| crystal | symmetry | system | method | remark | V/N [A^3/atom] | observed |
|---|---|---|---|---|---|---|
| Ti4Cd3 | P6/mmm | - | GGA-PBEsol | - | 18 | - |
| Mg2CdSe2Te | Cmc21 | - | PET-OMat-S (machine-learned potential) | - | 30 | - |
| Cu2CdGeSe2Te2 | C2 | - | DFT-LDA | - | 25 | - |
| Ag2HfCl6 | P-31m | - | PET-OMAD-S+D3(BJ) (machine-learned potential) | - | 23 | - |
| K3Ta2BiO9 | P-3m1 | biaxial ε∥ = +1.5%, (0001) plane | MACE-MPA-0 (machine-learned potential) | - | 14 | - |
| TiTa2W | Immm | - | GGA-PBEsol | - | 17 | - |
| La2Rh3Ni | R-3m | - | r2SCAN meta-GGA | - | 18 | - |
| Ca3GeF2 | Cmcm | - | GGA-PBEsol | - | 21 | - |
| PbSi5 | C2/m | biaxial ε∥ = +2.4%, (001) plane | PET-OMAD-S (machine-learned potential) | - | 23 | - |
| CsVS2 | C2/c | ε_[010] = -3%, uniaxial | r2SCAN meta-GGA | doubtful | 30 | - |
| TaW2Ti | C2/m | - | SevenNet-l3i5 (machine-learned potential) | - | 17 | - |
| InScAl3N5 | R3m | -1.2% uniaxial strain along [0001] | DFT-LDA | - | 12 | - |
| BaAgAsO4 | Cmcm | - | vdW-DF-cx | - | 17 | - |
| MgPt2Co | C2/m | - | r2SCAN+rVV10 | - | 14 | - |
| AgIn4AlSe8 | P-42m | - | optB88-vdW | - | 29 | - |
| Ba2RhNbO6 | Fm-3m | - | PBE0-1/3 | - | 13 | - |
| AlGeO3 | P-31m | under an applied pressure of 10 GPa | GGA-PBEsol | - | 11 | - |
| Au2S | Pn-3m | -0.8% uniaxial strain along [111] | GGA-PBEsol | - | 24 | unstrained Au2S (Pn-3m): volume 21.09 Å³/atom (diffraction) |
| Cs2SrMg2S4 | C2/m | biaxial ε∥ = +0.8%, (001) plane | MACE-MPA-0+D3(BJ) (machine-learned potential) | - | 30 | - |
| Cd2HgZnS4 | Pmm2 | - | HSE06 hybrid DFT | - | 24 | - |
| Bi2N | I41/amd | - | BEEF-vdW | - | 22 | - |
| CdHg4SeTe4 | R3m | biaxial ε∥ = +1.5%, (11-20) plane | HSE12s | - | 35 | - |
| Mg2V2I3Br5 | Cm | - | HSE06+D3(BJ) | not the ground state | 28 | - |
| Be2CdZn2S5 | R3m | - | r2SCAN+SOC | - | 19 | - |